Nb4C3N (Pm-3m) by rVV10 => volume per atom 12 Å3/atom
γ-gallium monoselenide, ε_biaxial = -1%, strain plane (0001) by PBE+D3(BJ) => calculated largest energy gap near the Fermi level 1.036 eV, calculated HOMO-LUMO energy gap ΔE_HL 1.036 eV [measured: unstrained GaSe (R3m): band gap 2.0 eV]
KYF4, (11-20) film, about 8 Å thick (on the ordered crystal's own axes), with Rb for the outermost K by HSE06@PBE => calculated energy gap 8.4 eV
wurtzite cadmium(II) selenide (10-10), d_slab = 18.6 Å by PBEsol+D3(BJ) => ionization potential (IP) 5.7 eV [measured: CdSe (P63mc): ionisation energy 6.65 eV]
CoNiCu (P3m1) by DFT-PBEsol => elastic modulus C12 148.9 GPa, elastic modulus C13 114.7 GPa, elastic modulus C33 378.0 GPa, elastic modulus C44 78.18 GPa, highest spin magnetic moment among all atomic sites 1.631 μB, Poisson's ratio (Hill) 0.306
ZnSiCS (R3m), sheet, 5 layers by vdW-DF-C09 (remark: doubtful) => work function Φ 3.8 eV
barium dichloride (BaCl2), slab model of the (10-10) surface, t ≈ 14 Å, outermost Cl atoms replaced with F by PBE+D3(BJ) => calculated lowest direct bandgap 4.906 eV
metallic silver (Ag) (R-3m), (11-20)-oriented surface, d_slab = 8.6 Å by CHGNet 0.3.0 (machine-learned potential) => surface energy σ 0.6 J m⁻² [measured: Ag (Fm-3m): mean surface energy 1.086 J/m²]
Al3As2Sb (Imm2) by DFT-PBEsol => E_f -0.3 eV per atom
LaAuSn (P6_3mc), substitutional Li impurity at the Au site, 25% Li-doped, under +1.2% (0001) epitaxial strain by DFT-r2SCAN => near-Fermi-level density of states (DOS, window half-width ≈ 0.4 eV) 0.179 states/eV per atom
ordered Zr0.5Ti0.5C (11-20) (R-3m), d_slab = 4.8 Å by DFT-PBEsol => average nearest-neighbor distance 2.156 angstrom, film thickness measured between the outermost atomic centers 3.122 angstrom, shortest nearest-neighbor distance 2.117 angstrom
WTi3Se5TeS2 (P3m1) by rVV10 => E_f -0.9 eV per atom
NbSi2C3 (11-20) (P3m1), d_slab = 9.4 Å by RPBE (remark: doubtful: it includes the strain energy of another functional's geometry) => surface energy σ 1.7 J m⁻²
ordered W0.75Mo0.25 (0001) (R-3m), d_slab = 3.7 Å by DFT-PBEsol (remark: doubtful: it includes the strain energy of another functional's geometry) => surface energy σ 3.7 J m⁻²
ordered Sc0.25In0.75N (Pm-3m) by DFT-PBE => compression modulus 154 GPa
Zn8Se2TeS5 (Pm) by PET-MAD-S 1.6 (machine-learned potential) => compression modulus 67 GPa
GeAsSe (Pnna) by HSE06+D3(BJ) => calculated energy gap 2.0 eV
3C-carborundum (110), 6.2-Å-thick slab passivated with hydrogen by HSE06@PBE => calculated energy gap 3.4 eV [measured: bulk SiC (β (cubic, diamond-type), F-43m): band gap 2.2 eV]
WMoSe2S2 (P3m1), Br substituting for Se (next to 3 W), 1 in 8 by DFT-PBEsol (remark: doubtful: it includes the strain energy of another functional's geometry) => substitution energy 1.4 eV
MoP (P-6m2), (11-20) surface, 8.0 Å film by RPBE => near-Fermi-level density of states (DOS, window half-width ≈ 0.2 eV) 0.882 states/eV per atom
Fe3Sn (P6_3/mmc) by DFT-r2SCAN => near-Fermi-level density of states (DOS, window half-width ≈ 0.4 eV) 0.515 states/eV per atom, spin polarisation near the Fermi level -25.78 %, highest spin magnetic moment among all atomic sites 2.598 μB [measured: ordered moment 2.27 μB (single crystal, for Fe, 2 K, SQUID saturation magnetisation per Fe)]
ScSnSbTe4 (R3m) by DFT (LDA) => calculated energy gap 0.4 eV
PbCdS2 (R-3m), substitutional In impurity at the Pb site, 1 out of 7 by DFT-PBE (remark: doubtful: it includes the strain energy of another functional's geometry) => substitution energy 0.4 eV
clausthalite (lead monoselenide), (110)-oriented surface, d_slab = 14.9 Å by PET-MAD-S 1.6 (machine-learned potential) => surface energy σ 0.4 J m⁻²